Simulation summary

OFR2 gives a Te dopant on a Se site (Te<sub>Se</sub>) in Mo1 S3 Se1 Ta1 in R3m (1/4 substitution) an electronic DOS in a window of about ±0.4 eV centered on the Fermi energy of 0.381 states/eV per atom.
r2SCAN gives a neutral La monovacancy (V<sub>La</sub>) (site 1 of 2) in La2 Lu1 O6 Y1 in R3 (30-atom supercell, referenced to the pure elements) an E<sub>form</sub> of 13.09 eV.
HSE06 gives Cs2GeCl5Br in I4mm a calculated energy gap between occupied and unoccupied states of 3.082 eV.
r2SCAN+SOC gives an I dopant on a Te site (I<sub>Te</sub>) in Nb2 Te1 in P4/nmm (1/8 substitution) (remark: doubtful: it includes the strain energy of another functional's geometry) an energy of substitution of 0.82 eV.
N12 predicts that a Cd dopant on a Zn site (Cd<sub>Zn</sub>) in a sheet of Mo1 O4 Zn1 (1/6 substitution) (remark: doubtful: it includes the strain energy of another functional's geometry) has an energy of substitution of 0.82 eV.
r2SCAN+D4 predicts that the Al1 Ga3 P3 Sb1(11-20) surface in R3m (4.0 Å slab) (remark: doubtful: it includes the strain energy of another functional's geometry) has a surface energy of 0.68 J m-2.
HSE06 predicts that a (110) film of MnCo2Al (about 10 Å thick, with Si for the outermost Al) has an electronic DOS in a window of about ±0.2 eV centered on the Fermi energy of 0.357 states/eV per atom, a spin polarization near the Fermi level of -2.25 % and a largest atomic spin magnetic moment of 3.935 μ_B.
Experimentally, undoped Au3 La3 Sb4 (I-43d) has a band gap of 0.15 eV (polycrystal, optical reflectivity). PBEsol predicts that a Bi dopant on a Sb site (Bi<sub>Sb</sub>) in Au3 La3 Sb4 in I-43d (1/16 substitution) has a calculated largest E<sub>g</sub> near the Fermi energy of 0.557 eV and a calculated energy gap between occupied and unoccupied states of 0.557 eV.
PBEsol gives a P dopant on a N site (P<sub>N</sub>) in Co2 Fe1 In1 N1 in P4/mmm (1/6 substitution) an electronic DOS in a window of about ±0.4 eV centered on the Fermi energy of 1.024 states/eV per atom, a spin polarization near the Fermi level of -34.13 %, a net spin magnetization integrated over the cell of 17.88 μ_B and a largest atomic spin magnetic moment of 1.603 μ_B.
PBEsol predicts that a S dopant on a N site (S<sub>N</sub>) (site 4 of 5) in As1 Ga3 In3 N5 in Cm (1/15 substitution) has an electronic DOS in a window of about ±0.4 eV centered on the Fermi energy of 0.126 states/eV per atom.
r2SCAN predicts that neutral Nb on the Al site (Nb<sub>Al</sub>) in Al1 Nb8 in Fmmm (cell size N<sub>atoms</sub> = 36) has an electronic DOS in a window of about ±0.4 eV centered on the Fermi energy of 1.086 states/eV per atom.
r2SCAN predicts that Zn substituting for Ga (3-fold site) in Ba2Sr3InGa5 in P-6m2 (1 in 20) has an electronic DOS in a window of about ±0.4 eV centered on the Fermi energy of 0.539 states/eV per atom.